Calculated properties

Formula & Space group & Case & Method & Volume [Å³ per atom] & measured \\
\hline
Ga3As2Sb & Immm & - & PBEsol & 20.1 & - \\
NbPt & P2/m & - & MACE-MPA-0 (machine-learned potential) & 16.5 & - \\
O$_{7}$Sn$_{2}$Ta$_{2}$ & C2/m & +1% biaxial strain in the (001) plane & r2SCAN & 14.1 & unstrained O7Sn2Ta2 (Fd-3m): volume 13.04 Å³/atom (diffraction) \\
Ni3CuSn3 & Cm & - & r²SCAN+rVV10 & 16.1 & - \\